According to r²SCAN+SOC, SrCaCd2 in Fm-3m (on the lattice of SrCaAg2) has a computed band gap of 0.00 eV. At the GW (G₀W₀@PBEsol) level, L10 FePt in P4/mmm shows a computed band gap of 0.00 eV. At the HISS+SOC level, ordered Al0.25In0.5Ga0.25OF in #8 shows a computed band gap of 4.86 eV. At the r²SCAN level, Ge7Si3 in R3m (+0.8% biaxial strain in the (11-20) plane) shows a computed band gap of 0.59 eV. At the HSE06 level, SrS2 in #71 (in the BaS2 lattice) shows a computed band gap of 1.97 eV. Measurements on SrS2 (C2/c) find a band gap of 2.47 eV (nanostructure, diffuse reflectance). At the HSE12 level, GeSiC in #44 (remark: doubtful) shows a computed band gap of 0.59 eV. According to evGW0@r²SCAN, MgZn5CdO7 in Cm has a computed band gap of 2.49 eV. At the HSE06 level, B2NP in #31 (under uniaxial strain of -2.25% in the [010] direction) shows a computed band gap of 1.50 eV. At the r²SCAN+D3(BJ) level, Sb2AsS2 in C2/m shows a computed band gap of 0.37 eV. At the GW (G₀W₀@r²SCAN) level, RbSbF6 in #148 shows a computed band gap of 10.87 eV. At the HSE06 level, CaPbCdO2ICl in #8 shows a computed band gap of 3.94 eV. At the optB88-vdW level, ZrPt2SSe5 in #156 (under uniaxial strain of +2.25% in the [0001] direction) shows a computed band gap of 0.00 eV. At the SOGGA level, BaSrCa2S8 in P2 shows a computed band gap of 1.60 eV. At the OFR2 level, SbTe5 in #10 ((001) in-plane biaxial strain of +2%) shows a computed band gap of 0.00 eV. At the PBEsol level, Zr2InSn in #123 shows a computed band gap of 0.00 eV. At the r²SCAN+SOC level, La2GaSe in #166 shows a computed band gap of 0.00 eV. According to HISS, orthorhombic CsPbBr3 has a computed band gap of 4.00 eV. At the HSE06 level, BaNb2O6 in #12 (-2.4% [001] uniaxial strain, lateral dimensions fixed) shows a computed band gap of 5.00 eV. When unstrained BaNb2O6 (C2221) is measured, the band gap is 3.84 eV (powder, diffuse reflectance). According to HSE06, La2PbTiO6 in R-3 has a computed band gap of 3.18 eV. According to HSEsol, Ti2Pd2GeSi in R3m (-1.2% biaxial strain in the (0001) plane) has a computed band gap of 1.01 eV. According to LDA, HfPdAgAl in #216 (external pressure of 5 GPa) has a computed band gap of 0.00 eV. According to LDA, RbBeCl3 in Cmc21 (+2.4% uniaxial strain along [001]) has a computed band gap of 4.80 eV. According to mBJ, Ag2GeTe2S in #36 (external pressure of 3 GPa) has a computed band gap of 0.59 eV. At the PBEsol level, ordered In0.8Ga0.2As in #44 (-3% [100] uniaxial strain, lateral dimensions fixed) shows a computed band gap of 0.00 eV. Measurements on In0.8Ga0.2As (alloy, zinc blende, F-43m) find a band gap of 0.51 eV (film, 300 K, photoluminescence).